* tetragonal Sr₂CaZn₃ (P4/mmm, no. 123): BLYP V/N 28.4 A^3/atom
* hexagonal ScAlCO (P6₃mc, no. 186), uniaxially strained by -0.8% along [1-100]: r2SCAN meta-GGA average transverse strain 0.157 %
* tetragonal MgAg₂SnSe₄ (I-42m, no. 121), under biaxial strain of +1% in the (100) plane: HSE06 hybrid DFT (remark: without LO-TO splitting) highest Γ-point phonon frequency 279 cm-1
* tetragonal VPtO₄ (I4₁md, no. 109): HSE06 hybrid DFT (remark: not the ground state) magnetic moment 0.00 μB per atom
* GaVO4 (Cmcm): r2SCAN meta-GGA hole effective mass mh* harmonically averaged over directions 1.792 m_e
* monoclinic In₂AlAs₂Sb (Cm, no. 8): HSE06 hybrid DFT V/N 28.4 A^3/atom
* monoclinic Hf₄TaNbC₆ (C2/m, no. 12): DFT (PBEsol) (remark: without LO-TO splitting) highest Γ-point phonon frequency 703 cm-1
* Cs2HfSe3 (Cmcm): DFT (PBEsol) calculated smallest direct gap 1.427 eV
* cubic Tl₄As₃Bi (P-43m, no. 215): DFT-LDA formation energy per atom 0.17 eV/atom
* monoclinic La₂Zr₂O₇ (C2/m, no. 12): optB86b-vdW (remark: doubtful: it includes the strain energy of another functional's geometry) formation energy per atom -3.59 eV/atom; vs lab value: La2Zr2O7 (Fd-3m): formation enthalpy -4102 kJ/mol (powder, 298 K, high-temperature oxide melt drop solution calorimetry)
* orthorhombic Cs₃TaO₂S₂ (Imm2, no. 44): EV93 (remark: doubtful) hole effective mass mh* harmonically averaged over directions 3.201 m_e
* InGaNAs (R3m), -3% biaxial strain in the (0001) plane, other dimensions held: r2SCAN meta-GGA average distance from each atom to its closest neighbor 2.164 Å, shortest In nearest-neighbour distance 2.130 Å, distance from In to its farthest first-shell neighbor 2.184 Å
* tetragonal HfZrIn (P4/nmm, no. 129): r2SCAN meta-GGA lowest zone-centre optic mode frequency (negative when imaginary) 72.49 cm-1
* orthorhombic TaVB₄ (Immm, no. 71): optB88-vdW (remark: doubtful: it includes the strain energy of another functional's geometry) formation energy per atom -0.66 eV/atom
* tetragonal Ga₂Te₅ (I4/m, no. 87), under uniaxial strain of +2.25% in the [100] direction, other dimensions fixed: GLLB-SC calculated VBM–CBM gap 1.74 eV; vs lab value: Ga2Te5 (I4/m): smallest direct gap 1.36 eV (film, optical absorption corrected for scattering)
* Ta4N3 (I4/mmm): PET-MAD-S 1.6 (machine-learned potential) V/N 11.8 A^3/atom